HfGeSi (Cmcm); DFT-r2SCAN; volume 17.0 Å³ per atom
IrTa (P4/mmm); DFT-r2SCAN; volume 15.8 Å³ per atom; vs measured: IrTa (Pmma): volume 15.47 Å³/atom (diffraction)
ScMg2Al (P4/mmm); DFT-r2SCAN; volume 20.5 Å³ per atom
AuCaSCl (Cmme); r2SCAN+rVV10; volume 22.0 Å³ per atom
Y4SnGe3O14 (R-3m); DFT-r2SCAN; volume 11.5 Å³ per atom
PtSrSiN (P4/nmm); DFT-r2SCAN; volume 17.1 Å³ per atom
Li<sub>4</sub>Si (P-3m1); DFT-r2SCAN; volume 19.1 Å³ per atom
hafnium silicon selenide (HfSiSe) (P4/nmm); DFT-r2SCAN; volume 19.3 Å³ per atom; vs measured: volume 18.27 Å³/atom (diffraction)
RhCo<sub>3</sub>Ge<sub>4</sub> (R3); DFT-r2SCAN; volume 12.7 Å³ per atom
NbTaCCl<sub>2</sub> (R3m); r2SCAN+rVV10; volume 15.8 Å³ per atom
Mg<sub>7</sub>Sc (R-3m); DFT-r2SCAN; volume 22.6 Å³ per atom
Bi<sub>2</sub>Pd (P-3m1); r2SCAN+rVV10; volume 25.8 Å³ per atom; vs measured: Bi2Pd (I4/mmm): volume 24.46 Å³/atom (diffraction)
WKRbO<sub>4</sub> (Cm); DFT-r2SCAN; volume 19.4 Å³ per atom
CuBa<sub>2</sub>TeO<sub>6</sub> (I4/mmm); DFT-r2SCAN; volume 13.6 Å³ per atom; vs measured: CuBa2TeO6 (I4/m): volume 13.50 Å³/atom (diffraction)
PtLi<sub>2</sub>H<sub>2</sub> (I4/mmm); r2SCAN+D4; volume 9.7 Å³ per atom
RhTl2 (I4/mcm); DFT-PBE; volume 22.3 Å³ per atom